* Sc4Pd3Zn2 (C2/m): r2SCAN elastic modulus c11 102 GPa, elastic modulus c12 66.4 GPa, elastic modulus c13 80.9 GPa, elastic modulus c22 141 GPa, elastic modulus c23 82.7 GPa, elastic modulus c33 161 GPa
* Mg6NiBi2 (P-62m): r2SCAN (remark: metallic, and in good metals electrons carry most of the heat) Pugh ratio (K/G) 1.98, v_l 3.90 km s⁻¹, S-wave velocity V_S 2.14 km s⁻¹, average sound velocity 2.38 km s⁻¹, Debye temperature T_D 252 K, minimum lattice thermal conductivity 0.57 W m-1 K-1
* CsNaPtSb2 (Cmcm): r²SCAN+rVV10 hole effective mass along c 0.25 m_e, m_h* (∥ b) 3.3 m_e, hole effective mass along a 6.1 m_e
* langasite-type CTGS: r2SCAN volume per atom 12.3 Å³ per atom [measured: volume = 12.34 Å³/atom (293 K, diffraction)]
* CsPdTc2O8 (C2/m): r²SCAN shifted to the HSE06 gap calculated blueshift of the absorption onset from the bandgap 0.04 eV, photon energy hν at the 10 per micron onset of direct absorption 2.14 eV, absorption coefficient at 589 nm from direct transitions 6.3 per μm, photovoltaic efficiency limit of a 0.5 μm film from direct optical transitions 31.5 %
* Sn3B3O7F (Pna21): r2SCAN principal component of the electric field gradient at the fluorine site 9.40 ×10²¹ V/m², asymmetry parameter of the electric field gradient at F 0.32
* BaSb2 (P21/m): r²SCAN+rVV10 (remark: metallic, and in good metals electrons carry most of the heat) Pugh ratio (K/G) 1.84, v_l 3.14 km s⁻¹, S-wave velocity V_S 1.76 km s⁻¹, average sound velocity 1.96 km s⁻¹, Debye temperature T_D 178 K, minimum lattice thermal conductivity 0.34 W m-1 K-1
* CuAs2F8 (C2/m): r²SCAN+rVV10 hull distance 120 meV atom⁻¹, cohesive energy 3.63 eV atom⁻¹, density ρ 3.66 g/cm3
* C7H6AgN5 (P21/c): r²SCAN+rVV10 shortest N–H bond length 1.02 Å, shortest C–H bond length 1.08 Å, closest N–N contact distance 1.29 Å, shortest C–N bond length 1.34 Å, closest C–C contact distance 1.38 Å, shortest Ag–N bond length 2.12 Å
* K2Tl2HgBr6 (C2/m): r²SCAN+rVV10 ⟨q_Bader⟩(K) 0.84 e, ⟨q_Bader⟩(Tl) 0.68 e, ⟨q_Bader⟩(Hg) 0.77 e, ⟨q_Bader⟩(Br) -0.63 e
* BaNi2S4 (P21/m): r²SCAN shifted to the HSE06 gap calculated blueshift of the absorption onset from the bandgap 0.19 eV, photon energy hν at the 10 per micron onset of direct absorption 2.32 eV, absorption coefficient at 589 nm from direct transitions 0.00 per μm, photovoltaic efficiency limit of a 0.5 μm film from direct optical transitions 17.3 %
* Mn3FeCr2(PO4)6 (P1): r²SCAN+U electron effective mass along [11−1] 1.0 m_e, m_e* (2° from [1−11]) 4.2 m_e, m_e* (2° from [1−1−1]) 49 m_e
* Ca2ZnRuO6 (C2/m): r2SCAN calculated band gap of the insulating spin channel 1.21 eV
* RbEuBi (P4/nmm), europium-151 Mössbauer spectra: r²SCAN+rVV10 Eu IS vs. EuF3 -9.5 mm/s, eQV_zz(Eu) 5.39 mm/s, principal component of the electric field gradient at the europium site 4.29 ×10²¹ V/m², asymmetry parameter of the electric field gradient at Eu 0.00
* C12H23NO6 (P1): r²SCAN+rVV10 electron effective mass along a 12 m_e
* Y10Ga3Si3 (P-62m): r2SCAN density ρ 4.79 g/cm3
* La4NTeSe2 (Cmcm): r²SCAN+rVV10 bare plasma frequency ω_pl 2.14 eV, Fermi velocity v_F (rms) 2.65 ×10⁵ m/s, ρ_0 × λ 30.6 ×10⁻¹⁶ Ω m², lowest free-carrier plasma energy 1.63 eV, maximum plasma energy ħω_p 2.49 eV, ρλ along the most favorable axis 22.9 ×10⁻¹⁶ Ω m²
* Sr3Ni2 (Cmmm): r2SCAN electron population outside the atomic regions per formula unit 0.17
* TlTe2O6 (Fd-3m): r2SCAN reflectance at a wavelength of 450 nm 6 %, reflectance at a wavelength of 550 nm 1 %, reflectance at a wavelength of 633 nm 13 %, reflectance at a wavelength of 650 nm 21 %
* La3Au3Bi4 (I-43d): r²SCAN+rVV10 hull distance 0.0 meV atom⁻¹, cohesive energy 4.38 eV atom⁻¹, density ρ 11.1 g/cm3, formation enthalpy with spin-orbit coupling -0.929 eV atom⁻¹
* BaAg2Sb2 (P4/nmm): r²SCAN+rVV10 maximum ρλ over the transport axes 72.7 ×10⁻¹⁶ Ω m²
* C5H8O3S2 (P21/c): r²SCAN+rVV10 conduction-band effective mass 2.50 m_e
* CaIrPtGe2 (I-4m2): r2SCAN ε_2^inter(3 eV) 11, ε_2^inter(5 eV) 6.9
* SnGeTe3 (P-31m): r²SCAN+rVV10 bare plasma frequency ω_pl 2.52 eV, Fermi velocity v_F (rms) 4.02 ×10⁵ m/s, ρ_0 × λ 37.4 ×10⁻¹⁶ Ω m², lowest free-carrier plasma energy 2.48 eV, maximum plasma energy ħω_p 2.54 eV, ρλ along the most favorable axis 33.5 ×10⁻¹⁶ Ω m²